Simulation summary

Hf3N2 [R3m], -0.8% biaxial strain in the (10-10) plane by PBE => lattice constant c 23.63 Å, density 13.52 g/cm³, mean distance to the nearest neighbour 2.239 Å, shortest distance from N to its first shell of neighbours 2.223 Å, longest distance from N to its first shell of neighbours 2.322 Å, strain normal to the (10-10) plane 0.548 %
tetragonal CaPbHfTiO6 [I-4], (110) in-plane biaxial strain of +1% by PBE => lattice constant c 8.225 Å, density 7.266 g/cm³, mean distance to the nearest neighbour 2.099 Å, shortest distance from O to its first shell of neighbours 1.962 Å, longest distance from O to its first shell of neighbours 2.147 Å, strain normal to the (110) plane -0.732 %
tetragonal PtPb4 [P4/nbm], (100) in-plane biaxial strain of -1.5% by PBEsol => lattice constant c 5.795 Å, density 13.01 g/cm³, mean distance to the nearest neighbour 2.884 Å, shortest distance from Pb to its first shell of neighbours 2.884 Å, longest distance from Pb to its first shell of neighbours 3.743 Å, strain normal to the (100) plane 1.621 %; vs observed: unstrained PtPb4 (P4/nbm): a = 6.695, c = 6.009 Å (X-ray diffraction)
ScTlS2 [P63/mmc], +1% biaxial strain in the (10-10) plane by r2SCAN => lattice constant c 15.11 Å, density 5.532 g/cm³, mean distance to the nearest neighbour 2.752 Å, shortest distance from Tl to its first shell of neighbours 3.210 Å, longest distance from Tl to its first shell of neighbours 3.222 Å, strain normal to the (10-10) plane -0.622 %; vs observed: unstrained ScTlS2 (P63/mmc): a = 3.761, c = 14.942 Å (powder)
tetragonal CdAlGaS4 [I-4], (110) in-plane biaxial strain of -1% by PBEsol => lattice constant c 10.06 Å, density 3.652 g/cm³, mean distance to the nearest neighbour 2.303 Å, strain normal to the (110) plane 0.686 %
Co4GeSi3 [R3], -2.4% biaxial strain in the (10-10) plane by PBEsol => lattice constant c 7.547 Å, density 7.639 g/cm³, mean distance to the nearest neighbour 2.289 Å, shortest distance from Si to its first shell of neighbours 2.276 Å, longest distance from Si to its first shell of neighbours 2.787 Å, strain normal to the (10-10) plane 2.066 %
tetragonal KLaTi2O6 [P4/mmm], -3% uniaxial deformation along [100] by LDA => lattice constant c 7.825 Å, density 5.427 g/cm³, mean distance to the nearest neighbour 2.062 Å, shortest distance from K to its first shell of neighbours 2.690 Å, longest distance from K to its first shell of neighbours 2.873 Å, mean transverse strain 0.758 %
KLaCd2O4 [P4/mmm], -0.5% uniaxial strain along [100] by PBEsol => lattice constant c 6.947 Å, density 6.058 g/cm³, mean distance to the nearest neighbour 2.317 Å, shortest distance from Cd to its first shell of neighbours 2.162 Å, longest distance from Cd to its first shell of neighbours 2.179 Å, mean transverse strain 0.160 %
tetragonal SrSnO3 [I4/mcm], (100) in-plane biaxial strain of -1.5% by r2SCAN => lattice constant c 8.117 Å, density 6.461 g/cm³, mean distance to the nearest neighbour 2.146 Å, shortest distance from Sn to its first shell of neighbours 2.029 Å, longest distance from Sn to its first shell of neighbours 2.053 Å, strain normal to the (100) plane 1.186 %; vs observed: unstrained SrSnO3 (orthorhombic, Pnma): density 6.56 g/cm³ (powder, X-ray density)
SrPbHfTiO6 [I-4], -2% biaxial strain in the (100) plane by PBEsol => lattice constant c 7.901 Å, density 8.245 g/cm³, mean distance to the nearest neighbour 2.075 Å, shortest distance from O to its first shell of neighbours 1.914 Å, longest distance from O to its first shell of neighbours 2.061 Å, strain normal to the (100) plane 1.693 %
tetragonal ZrO2, (100) in-plane biaxial strain of -3% by PBE => lattice constant c 5.122 Å, density 6.127 g/cm³, mean distance to the nearest neighbour 2.080 Å, shortest distance from O to its first shell of neighbours 2.063 Å, longest distance from O to its first shell of neighbours 2.115 Å, strain normal to the (100) plane 2.428 %; vs observed: unstrained ZrO2 (tetragonal, P42/nmc): a = 3.64, c = 5.27 Å (high-temperature phase), density 6.1 g/cm³ (high-temperature form)
h-BN [P63/mmc], +0.5% uniaxial strain along [1-100] by rev-vdW-DF2 => lattice constant c 6.549 Å, density 2.298 g/cm³, mean distance to the nearest neighbour 1.451 Å, shortest distance from N to its first shell of neighbours 1.451 Å, longest distance from N to its first shell of neighbours 1.455 Å, mean transverse strain -0.042 %; vs observed: unstrained BN (h-BN, P63/mmc): density 2.27 g/cm³; unstrained BN (hexagonal (h-BN), P63/mmc): a = 2.504, c = 6.66 Å